[rMS-RPBEl] Bi4TeSO12 (space group C222) (remark: doubtful: the cell and its end members may not have kept one structure): energy of mixing from Bi2TeO6 and Bi2SO6 in the Ccce structure = 21.48 meV/atom
[PET-MAD-S 1.6+D3(BJ) (machine-learned potential)] Al2NP (space group Pmc21): lowest optical phonon at the zone centre (negative if imaginary) = 151.9 cm⁻¹
[PBEsol] V2AuC (space group R-3m): volume = 12.1 Å³/atom
[r2SCAN] CoRu3Ni4 (space group P4/mmm), on the lattice of CoPt3Ni4 (remark: doubtful; without LO-TO splitting): highest zone-center phonon = 239 cm-1
[PBEsol] Mg2LaTaSe6 (space group R-3): hole mass (harmonic mean over directions) = 0.229 m_e, shear modulus (Hill average) = 25.80 GPa, Young's modulus (Hill average) = 66.48 GPa, elastic constant C11 = 75.71 GPa, elastic constant C12 = 30.31 GPa
[r²SCAN+SOC] MoSi2-type Ti2Zn: density of states within about 0.4 eV of the Fermi level = 0.778 states/eV per atom
[r2SCAN] MnRu2Sn (space group R-3m), on the lattice of MnRu2Ga: density of states within about 0.4 eV of the Fermi level = 0.503 states/eV per atom, highest zone-centre vibration of the computed cell = 293.0 cm⁻¹, largest spin moment on one atom = 3.407 μB [expt.: unstrained MnRu2Sn (Fm-3m): ordered moment = 3.4 μB (for Mn, 15 K, neutron powder diffraction)]
[HISS] Cd4Zn3S5Te2 (space group R3m), -1% biaxial strain parallel to (0001): calculated smallest direct gap = 0.730 eV, energy relative to the unstrained cell = 1.707 meV/atom, mean in-plane stress, positive in tension = -1.102 GPa
[WC] LiCu2BiS4 (space group I-42m): density of states within about 0.2 eV of the Fermi level = 0.444 states/eV per atom
[OFR2] Sn2CuIn (space group P4/mmm): formation energy = 0.27 eV/atom
[SevenNet-0 (machine-learned potential)] RbRhO2 (space group R-3m): lowest optical phonon at the zone centre (negative if imaginary) = 71.98 cm⁻¹
[LDA] Be2SSe (space group P-4m2): calculated band gap = 2.24 eV
[DD-r²SCANH] Sc2GaAlN4 (space group C2/m), at 4 GPa: calculated smallest direct gap = 2.881 eV
[PBEsol] BaScAgTe3 (space group Cmcm): volume = 29.3 Å³/atom
[r2SCAN] ordered Ba2Sb0.75As0.25 (space group Amm2): density = 5.022 g/cm³, mean distance to the nearest neighbour = 3.489 Å, lattice constant a = 7.373 Å, lattice constant b = 7.369 Å, lattice constant c = 18.73 Å, mean distance from As to its 9 nearest neighbours = 3.630 Å
[r2SCAN] Ta2W5 (space group R-3m): density = 18.56 g/cm³, mean distance to the nearest neighbour = 2.754 Å, lattice constant a = 4.515 Å, lattice constant c = 19.48 Å, mean distance from the Ta site to its 14 nearest neighbours = 2.955 Å
[PBEsol] SnPbSi2O8 (space group P2/m): formation energy = -1.92 eV/atom
[BLYP] Ta2Ti2Ru (space group I4/mmm): volume = 17.3 Å³/atom
[SCAN] PdPtGe (space group F-43m): density of states within about 0.2 eV of the Fermi level = 0.460 states/eV per atom, mean Fermi velocity = 6.320 10⁵ m/s
[PET-OMAD-S (machine-learned potential)] TiWC (space group Pmn21): formation energy = -0.52 eV/atom
[PBEsol] V3Co4Zn (space group R-3m) (remark: without LO-TO splitting): highest zone-center phonon = 281 cm-1
[PET-OMAD-S (machine-learned potential)] PdPtAs4 (space group P21/c): volume = 17.9 Å³/atom
[r2SCAN] RuCuAl4 (space group P3m1): volume = 14.6 Å³/atom
[PBEsol] BaZnAsH (space group P3m1): formation energy = -0.75 eV/atom